Calculated properties

rhombohedral AlBiO3 (No. 167)
functional: DFT (PBE)
hole mass (harmonic mean over directions): 1.052 m_e

orthorhombic Ba2O6ScTa (No. 25)
functional: DFT (PBEsol)
density: 7.167 g/cm³
mean distance to the nearest neighbour: 2.155 Å
lattice constant a: 4.083 Å
lattice constant b: 8.274 Å
lattice constant c: 4.091 Å
mean distance from the Sc site to its 5 nearest neighbours: 2.073 Å

rhombohedral Al2BiLaO6 (No. 155)
functional: DFT (r2SCAN)
volume: 11 Å³ per atom

orthorhombic AsO4Ta (No. 65)
functional: DFT (PBEsol)
volume: 12 Å³ per atom

cubic HfN4Ti3 (No. 221)
functional: DFT-LDA
volume: 10 Å³ per atom

GeSi2 (C2/c), -2.4% biaxial strain in the (001) plane
functional: PET-OMAD-S (machine-learned potential)
volume: 20 Å³ per atom

tetragonal Pt3W4 (No. 107)
functional: PET-OMat-S (machine-learned potential)
volume: 16 Å³ per atom

In4GaN5 (R-3m)
functional: DFT (PBEsol)
calculated band gap: 0.3 eV
experiment: Ga0.2In0.8N (alloy, P63mc): band gap 0.98 eV (film, 10 K, photoluminescence)

alpha-Zr
functional: DFT (PBEsol)
density: 6.741 g/cm³
mean distance to the nearest neighbour: 3.146 Å
lattice constant a: 3.189 Å
lattice constant c: 5.102 Å
mean distance from the Zr site to its 12 nearest neighbours: 3.168 Å
experiment: density 6.53 g/cm³ (hcp, 298 K, uncertain), a = 3.231 Å (α, hP2)

trigonal Cd2Sb2Sr (No. 164), +1.5% biaxial strain in the (10-10) plane
functional: PET-OMat-S (machine-learned potential)
energy relative to the unstrained cell: 2.838 meV/atom
mean in-plane stress, positive in tension: 0.952 GPa

trigonal Ga3InSSe3 (No. 156), +1.5% uniaxial strain along [0001]
functional: PBE+D3(BJ)
mean electron mass: 0.12 electron masses

Cs2Ba3Sr3 (R3m), +2% uniaxial strain along [0001]
functional: PBE+D4
calculated band gap: 0.0 eV

orthorhombic TaW (No. 65)
functional: RPBE
remark: doubtful: it includes the strain energy of another functional's geometry
energy relative to the P2/m structure: -9.75 meV/atom

FeCoPt2 (P4/mmm)
functional: DFT (PBEsol)
volume: 13 Å³ per atom

trigonal AgCuIrPt (No. 156)
functional: MACE-MPA-0 (machine-learned potential)
remark: without LO-TO splitting
top optical phonon: 194 cm⁻¹

rhombohedral Bi2FeO6Sc (No. 146), +2% biaxial strain in the (0001) plane
functional: DFT (PBEsol)
hole mass (harmonic mean over directions): 3.223 m_e
largest spin moment on one atom: 3.937 μB
energy relative to the unstrained cell: 8.633 meV/atom
mean in-plane stress, positive in tension: 5.507 GPa

B2 CoFe (No. 221), +1.6% uniaxial strain along [001]
functional: SevenNet-l3i5 (machine-learned potential)
energy relative to the unstrained cell: 0.072 meV/atom
uniaxial stress, positive in tension: 0.103 GPa

rhombohedral GaInN2 (No. 166)
functional: PET-OMat-S (machine-learned potential)
volume: 11 Å³ per atom

tetragonal CsI6KPb2 (No. 123)
functional: hybrid DFT (HSE06)
calculated smallest direct gap: 1.858 eV

monoclinic Ga3In2N5 (No. 5)
functional: DFT (PBE)
longitudinal speed of sound in a polycrystal: 6.317 km/s
transverse speed of sound in a polycrystal: 3.505 km/s
elastic Debye temperature: 490.1 K

tetragonal AsGa2InP2 (No. 119)
functional: DFT (PBE)
energy of formation: -0.3 eV per atom

monoclinic N6Nb3Ta2Zr (No. 8), +1.5% uniaxial strain along [001]
functional: DFT (PBEsol)
lattice constant a: 12.15 Å
lattice constant b: 2.975 Å
lattice constant c: 7.671 Å
density: 10.54 g/cm³
mean distance to the nearest neighbour: 2.181 Å
shortest distance from Nb to its first shell of neighbours: 2.161 Å

tetragonal Ba2O9PbTi3 (No. 123)
functional: DFT (PBE)
calculated band gap: 1.8 eV

monoclinic AlGa6N7 (No. 12)
functional: DFT (PBE)
remark: doubtful
hole mass (harmonic mean over directions): 0.731 m_e

CNb2Sn MAX phase (No. 194)
functional: DFT (PBE)
energy of formation: -0.5 eV per atom

orthorhombic AlAuCoRu (No. 47), at 9 GPa
functional: DFT (PBEsol)
volume: 13 Å³ per atom

hexagonal GeOS4V3 (No. 187)
functional: DFT (PBE)
energy of formation: -0.6 eV per atom

BiGeSbTe4, freestanding sheet
functional: HSE06@PBE
remark: doubtful
electron affinity: 4.8 eV

tetragonal N8SiTi5 (No. 82)
functional: AM05
hole mass (harmonic mean over directions): 1.575 m_e

cubic AsBeNa (No. 216)
functional: HSE06@PBE
calculated band gap: 2.3 eV

SnSi2O6 (C2/c), -1% biaxial strain in the (100) plane
functional: DFT (PBEsol)
static permittivity: 7

rhombohedral Si5Sn3 (No. 160), +2.4% biaxial strain in the (0001) plane
functional: DFT-LDA
remark: doubtful
energy relative to the unstrained cell: 13.11 meV/atom